| compound | space group | system | expt. | theory | remark | magnetic moment [μB/atom] |
|---|---|---|---|---|---|---|
| VOClBr | Imm2 | two-dimensional structure, 2 layers | - | vdW-DF-C09 | - | 0.2 |
| Mn3Sn (0001) | P63/mmc | 4.2 Å film | - | PBEsol | - | 2.1 |
| CeFeSi | P4/nmm | - | - | PBE | - | 0.1 |
| L12 Pd3Fe | Pm-3m | - | net moment = 1.1 μB/atom (reduced to 0 K, by magnetic induction measurements) | LDA (VWN) | - | 1.1 |
| NaTmO2 | I41/amd | (001) surface, 10.3 Å film | - | PBE | - | 0.5 |
| ordered FeSe0.5Te0.5 (11-20) | P-6m2 | 7.8 Å film | - | PBE | - | 0.8 |
| Co | Fm-3m | - | saturation moment per atom = 1.7 μB (fcc, bulk phase value) | PBE | - | 1.7 |
| FeCoB | Fmmm | - | - | PBE | - | 0.9 |
| Ni3Fe (1 0 0) | Pmmn | 8.0 Å film | - | PBEsol | - | 1.2 |
| VCo3N | Pm-3m | - | - | LDA | - | 0.8 |
| WVO4 | Cmmm | - | - | PBE | not the ground state | 0.3 |
| Ru2Ir | - | (0001)-oriented film, about 13 Å thick ({111} on the underlying cubic axes), with Co for the outermost Ru | - | revPBE | - | 0.6 |
| VSe2 | P-3m1 | sheet, 2 layers | - | PBE+D3(BJ) | not the ground state | 0.2 |
| Ta2RuCo | P4/mmm | - | - | PBEsol | not the ground state | 0.3 |
| fct CoPt (1 1 0) | - | 7.5 Å film | - | PBEsol | - | 1.1 |
| W2MoSi6 | - | (001)-oriented film, about 10 Å thick ({100} on the underlying tetragonal axes), with Hf for the outermost W | - | PBE | - | 0.1 |
| FeCoNi | Imm2 | - | Fe0.333Co0.333Ni0.333 (alloy, Fm-3m): saturation moment per atom = 1.702 μB (5 K, SQUID magnetometry) | PBEsol | - | 1.6 |
| Ni | - | (111)-oriented film, about 14 Å thick, with Pd for the outermost Ni | - | LDA | - | 0.5 |
| MnNiTe2 | P-3m1 | - | - | PBE | - | 0.8 |
| FeRhSi | P-62m | - | - | rev-vdW-DF2 | - | 0.9 |
| beta-Mn2V2O7 (1 1 0) | - | 15.3 Å film | - | PBE | - | 0.9 |
| FePt2Hg (1 1 0) | P4/mmm | 8.1 Å film | - | LDA | - | 0.9 |
| TiBiFeRuO6 | R3 | - | - | revPBE | - | 0.5 |
| TiVO4 | Pmc21 | - | - | PW91 | - | 0.2 |